Calculated properties

At the optB88-vdW level, intermetallic Mg₂RuCu in P4/mmm, tetragonal shows a density of electronic states g(E) within roughly 0.2 eV on either side of the Fermi level of 0.443 states/eV per atom and an average Fermi velocity of 4.614 10⁵ m/s.
At the rMS-RPBEl level, intermetallic Nb₂RuCo₃ in R3̄m, rhombohedral ((0001) in-plane biaxial strain of -1.5%) shows a density of electronic states g(E) within roughly 0.2 eV on either side of the Fermi level of 1.408 states/eV per atom.
As measured, Sb2O5 (C2/c) has a volume of 11.37 Å³/atom (diffraction). According to PBEsol, antimony pentoxide in C2/c, monoclinic has a volume per atom of 11.7 Å3/atom.
At the r2SCAN-L level, CrMnPt6 in P4/mmm shows a magnetization M of 0.91 μB/atom.
At the TPSS level, WMoO₆ (tungsten molybdenum oxide) in Cmmm, orthorhombic (remark: doubtful: the gap is so narrow that the bands may be inverted) shows an electron band mass of 0.22 m_e.
According to r²SCAN, Mn5Fe in Amm2 has a density of electronic states g(E) within roughly 0.2 eV on either side of the Fermi level of 1.192 states/eV per atom.
According to SCAN, TiPt2Al in P4/mmm (-2% biaxial strain in the (001) plane) has a density of electronic states g(E) within roughly 0.2 eV on either side of the Fermi level of 0.467 states/eV per atom, an average Fermi velocity of 4.736 10⁵ m/s and a half-trace of the in-plane stress tensor (compression negative) of -5.223 GPa.
According to PBEsol, intermetallic Pt₄Ni₅ in I4/m, tetragonal has an E_form of 0.03 eV atom⁻¹.
At the PBEsol level, Ag₃Cd₂BiO₆ (silver cadmium bismuth oxide) in C2/m, monoclinic (remark: without LO-TO splitting) shows a highest-frequency Γ mode without LO–TO splitting of 556 cm⁻¹.
According to LDA, ZnAs₂Te in R3m, rhombohedral has a harmonic mean of the directional hole effective masses of 0.225 m_e.
At the AM05 level, hexagonal strontium nickelate in P6₃/mmc, hexagonal ((112̄0) in-plane biaxial strain of +0.8%) shows a volume per atom of 11.9 Å3/atom.
At the r2SCAN+SOC level, intermetallic Pd₂Ni₃In₂ in C2/m, monoclinic ([100], [010] shear strain component = +4.5%) shows a density of electronic states g(E) within roughly 0.2 eV on either side of the Fermi level of 0.675 states/eV per atom.